{"compound": "orthorhombic ZrCoN2Cl", "space_group": "F222", "method": "SevenNet-l3i5 (machine-learned potential)", "remark": "doubtful", "highest Γ-point phonon frequency of the simulation cell [1/cm]": 735.3}
{"compound": "chalcopyrite GaAgS2", "space_group": "I-42d", "system": "starting from the monoclinic Cc structure", "method": "HSE06@PBE", "calculated band-gap energy [eV]": 2.17, "experiment": "band gap 2.64 eV (300 K, direct, absorption)"}
{"compound": "InP", "system": "-2% equibiaxial strain in (001)", "method": "LDA", "remark": "without LO-TO splitting", "ω_max(Γ) [1/cm]": 318, "experiment": "unstrained InP (zinc blende, F-43m): highest zone-centre phonon 302 cm⁻¹ (confocal micro-Raman)"}
{"compound": "orthorhombic CrTi2Sr3O9", "space_group": "Cmmm", "method": "r2SCAN", "highest spin moment of any atom [μB]": 2.060}
{"compound": "monoclinic AlAuO3", "space_group": "C2/c", "method": "PBE", "V/N [Å^3/atom]": 12.0}
{"compound": "orthorhombic SiO2", "space_group": "Imma", "system": "(100)-plane biaxial strain: +1.6%, cell clamped out of plane", "method": "non-SCC DFTB (tight binding)", "remark": "without LO-TO splitting", "ω_max(Γ) [1/cm]": 1195, "experiment": "unstrained SiO2 (rutile (stishovite), P42/mnm): highest zone-centre phonon 967 cm⁻¹ (Raman scattering)"}
{"compound": "LaCuHf2O6", "space_group": "P4/mmm", "method": "PBEsol", "remark": "doubtful", "harmonic mean of the directional hole effective masses [m_0]": 3.197}
{"compound": "orthorhombic Sn2HfGeO8", "space_group": "Cmm2", "method": "r2SCAN", "harmonic mean of the directional hole effective masses [m_0]": 1.603}
{"compound": "monoclinic Pt2MoNb", "space_group": "Pm", "method": "r2SCAN", "calculated band-gap energy [eV]": 0.00}
{"compound": "trigonal Ge2Ga2Se5", "space_group": "P-3m1", "method": "LDA", "lowest optical phonon frequency at Γ (imaginary shown as negative) [1/cm]": -56.86}
{"compound": "monoclinic VNb2TaO10", "space_group": "Pm", "system": "-0.75% equibiaxial strain in (001)", "method": "PET-OMat-S+D3(BJ) (machine-learned potential)", "V/N [Å^3/atom]": 13.7}
{"compound": "tetragonal Ni6CoMn", "space_group": "P4/mmm", "system": "[001] axis strained uniaxially by -1.5%", "method": "PET-OMat-S (machine-learned potential)", "V/N [Å^3/atom]": 11.0}